DFT results

formula	symmetry	case	method	remark	result	experimental value
Hf$_2$O$_8$TiW	C2	neutral V$_\text{O}$ (next to 2 Hf and 1 Ti), 36-atom cell, from the pure elements	PBEsol	doubtful	ΔE$_f$ 6.3 eV	-
(001)-oriented MgO$_6$Si$_2$Zn surface	C2/c	9.9 Å film	HSE06	-	theoretical band-gap energy 4.2 eV	-
(001)-oriented titanium diselenide surface	Fd$\bar{3}$m	12.6 Å film	vdW-DF3-opt2	-	theoretical band-gap energy 0.0 eV	bulk TiSe2 (1T, normal state (1x1x1), P-3m1): band gap 0.07 eV (300 K, earlier equilibrium experiments)
(110)-oriented Al$_4$IrNiRu$_4$ surface	P4mm	6.2 Å film	LDA	doubtful: it includes the strain energy of another functional's geometry	γ$_{surf}$ 2.6 J/m^2	-
(100)-oriented CdMgSSe surface	Pmn2$_1$	10.4 Å film	rev-vdW-DF2	-	electron affinity 4.1 eV	-
VRuIrGa	F-43m	-	r2SCAN	-	net spin moment 0.3 μB/atom	-
(100)-oriented Ge$_2$SiSn$_3$ surface	I$\bar{4}$m2	8.6 Å film, hydrogen-capped	r2SCAN+D3(BJ)	-	surface formation energy with respect to the bulk and H$_2$ molecules 0.483 J/m^2	-
Sb2STe2	R-3m	sheet, 2 layers	r2SCAN+rVV10	-	electron effective mass 0.10 m₀	-
C$_2$N$_2$NbZr$_3$	R$\bar{3}$m	-	BEEF-vdW	-	density of states within about 0.2 eV of the Fermi energy 0.325 states/eV per atom	-
(110)-oriented CoHfInTi surface	P4mm	6.3 Å film	PBEsol	-	γ$_{surf}$ 1.5 J/m^2	-
CdS$_4$Se$_2$Zn$_5$	Pm	-	r2SCAN	-	theoretical largest E$_g$ near the Fermi energy 2.037 eV; theoretical energy of the lowest unoccupied state relative to the highest occupied state 2.037 eV	-
Ba2Au6Ge3	P-62m	-	PET-OMAD-S (machine-learned potential)	-	volume 22 Å³ per atom	-
K$_5$LiSb$_2$	R$\bar{3}$m	Zn$_\text{Li}$, 1 in 4	LDA	doubtful: it includes the strain energy of another functional's geometry	ΔE$_{sub}$ 1.2 eV	-
BiSbSeTe$_2$	-	freestanding sheet	WC	doubtful	electron affinity 4.4 eV	-
PdSbSr	I4$_1$md	Ca$_\text{Sr}$, 1 in 10	HSE06	-	density of states within about 0.4 eV of the Fermi energy 0.355 states/eV per atom	-
(110)-oriented Mg$_2$STe surface	I$\bar{4}$2d	8.6 Å film	HISS	-	theoretical min. direct gap 3.905 eV	-